First-principles data

| Crystal | Symmetry | System | Theory | Remark | Highest phonon wavenumber at q = 0 (without LO–TO splitting) [1/cm] | experiment |
|---|---|---|---|---|---|---|
| tetragonal O9Pb3SnTi2 | P4mm, #99 | - | DFT (PBEsol) | doubtful: it relaxed to a cell whose proportions differ from the given one's by over 8%; without LO-TO splitting | 804 | - |
| monoclinic GeY5 | C2/m, #12 | - | DFT (r2SCAN) | without LO-TO splitting | 217 | - |
| PdCd | Pm-3m | on the lattice of PdIn | AM05 | without LO-TO splitting | 163 | - |
| orthorhombic Co2W | Immm, #71 | - | SevenNet-0 (machine-learned potential) | without LO-TO splitting | 243 | - |
| hexagonal O2Si | P6_322, #182 | under uniaxial strain of +0.8% in the [0001] direction | DFT (r2SCAN) | without LO-TO splitting | 1251 | unstrained O2Si (rutile (stishovite), P42/mnm): highest zone-centre phonon 967 cm⁻¹ (Raman scattering) |
| Mo3Ni2 | C2/m | - | HISS | without LO-TO splitting | 281 | - |
| open-framework Si (Si24) | Cmcm, #63 | under biaxial strain of +1% in the (010) plane | SevenNet-0 (machine-learned potential) | without LO-TO splitting | 426 | unstrained Si (Fd-3m): highest zone-centre phonon 521 cm⁻¹ (at room temperature, by Raman spectroscopy) |
| TiSiO4 | Pnc2 | - | r2SCAN+D3(BJ)-ATM | without LO-TO splitting | 881 | - |
| B19 PtV | Pmma, #51 | under uniaxial strain of -1.6% in the [010] direction | DFT (PBEsol) | without LO-TO splitting | 266 | - |
| LiCdInSe3 | Cm | - | DFT (PBEsol) | without LO-TO splitting | 382 | - |
| monoclinic CdKNaO2 | C2/m, #12 | - | hybrid DFT (HSE06) | without LO-TO splitting | 474 | - |
| tetragonal AgBiIn2S2 | I-4m2, #119 | - | DFT (PBEsol) | without LO-TO splitting | 260 | - |